DFT results

Compound & Symmetry & System & experiment & Theory & Remark & Result \\
\hline
LaNiBi & F-43m, no. 216 & +3.6% shear strain between [001] and [110] & - & HISS+SOC & - & calculated E_g 0.31 eV \\
Cs2Na2PoTe & Imma, no. 74 & - & - & DFT (PBEsol) & - & electron effective mass 0.20 mₑ \\
CoF3 & R-3c, no. 167 & - & - & r2SCAN+rVV10 & - & magnetization M 1.00 Bohr magnetons per atom \\
S & C222_1, no. 20 & - & - & PET-MAD-S 1.6+D3(BJ) (machine-learned potential) & - & softest optical mode frequency at q = 0 (negative if unstable) 54.41 1/cm \\
MgCd3S4 & P3m1 & +3% uniaxial strain along [0001] & - & PET-OMAD-S+D3(BJ) (machine-learned potential) & - & average volume per atom 23.7 Å³ per atom \\
BaCoIn3 & Pm-3m, no. 221 & - & - & SevenNet-0 (machine-learned potential) & - & bulk modulus K 58 GPa \\
LaLuAg2Cu2Zn6 & Imm2 & -1.6% biaxial strain in the (010) plane & - & r2SCAN+SOC & - & density of states within about 0.4 eV of the Fermi energy 0.422 states/eV per atom \\
2H-WTe2 & - & - & - & r2SCAN+rVV10 & - & average volume per atom 25.8 Å³ per atom \\
AgTaCl6 & R-3 & +1.5% biaxial strain in the (0001) plane & - & hybrid DFT (HSE06) & - & average volume per atom 27.4 Å³ per atom \\
YLuPSbO8 & I-4m2, no. 119 & - & - & DFT (PBEsol) & - & elastic stiffness c13 96.47 GPa; elastic stiffness c33 311.9 GPa; elastic stiffness c44 44.59 GPa; Hill-averaged Poisson ratio 0.336; longitudinal sound velocity v_l (polycrystalline) 6.022 km s⁻¹; shear sound speed (polycrystalline) 2.992 km s⁻¹ \\
Pd10CoNi & I4/mmm, no. 139 & - & - & DFT (PBEsol) & without LO-TO splitting & ω_max(Γ) 245 1/cm \\
CaYZn2Ge2 & P-3m1, no. 164 & on the lattice of CaYCu2Ge2 & - & PET-OMat-S (machine-learned potential) & - & softest optical mode frequency at q = 0 (negative if unstable) 48.14 1/cm \\
Cu2Al2SeSTe2 & C2, no. 5 & - & - & DFT (r2SCAN) & doubtful & one-third of the trace of the high-frequency dielectric tensor 7.619; zero-frequency electronic refractive index (directional average) 2.760 \\
CaZrPbO5 & P-1, no. 2 & - & - & hybrid DFT (HSE06) & - & calculated E_g 3.01 eV \\
TaGe2 & P6222 & +0.75% shear strain between [0001] and [1-100] & - & DFT (r2SCAN) & without LO-TO splitting & ω_max(Γ) 250 1/cm \\
MgTe & R3m & at 1.5 GPa & MgTe (F-43m) at ambient pressure: band gap = 3.5 eV (quoted in the Experimental column of Table 1) & DFT (PBEsol) & - & calculated E_g (direct) 2.538 eV \\